Within DFT-PBEsol, the (010) surface of Mg2Cd3S4Se [Imm2] (8.2 Å film) is found to have a calculated direct gap E_g,dir of 1.872 eV.
Within DFT-HSE06, ZrRb2Cl4Br2 (010) [C2/m] (10.9 Å thick film) is found to have a calculated direct gap E_g,dir of 4.528 eV. When bulk ZrRb2Cl4Br2 (alloy, Fm-3m) is measured, the optical gap is 3.78 eV (optical band gap).
Nb2Ca2O7 [C2/m] was studied in vdW-DF3-opt1, where its calculated direct gap E_g,dir equals 4.225 eV.
The (010) surface of Cd4HgSeTe4 [Cm] (9.1 Å film) was studied in HLE16, where its calculated direct gap E_g,dir equals 1.946 eV.
Within DFT-HSE06, Al2SSe2 (010) [Imm2] (11.3 Å thick film) is found to have a calculated direct gap E_g,dir of 3.413 eV.
Within PBEsol+U, a (010) film of ordered Mg0.5Hg0.5S (around 9 Å in thickness, indices relative to the ordered structure's axes, outermost Hg exchanged for Zn) is found to have a calculated direct gap E_g,dir of 1.929 eV.
BeLiAs [P6_3mc] was studied in DFT-HSE06, where its calculated direct gap E_g,dir equals 2.450 eV.
AuKSe (010) [Cmcm] (12.2 Å thick film) was studied in DFT-r2SCAN, where its calculated direct gap E_g,dir equals 2.268 eV.